formula; space group; system; method; calculated band gap Eg [eV]; expt.
ottemannite ditin trisulfide (0 1 0); Pnma; 5.7 Å film; DFT-PBE; 1.6; bulk Sn2S3 (Pnma): band gap = 1.14 eV (powder, optical measurement)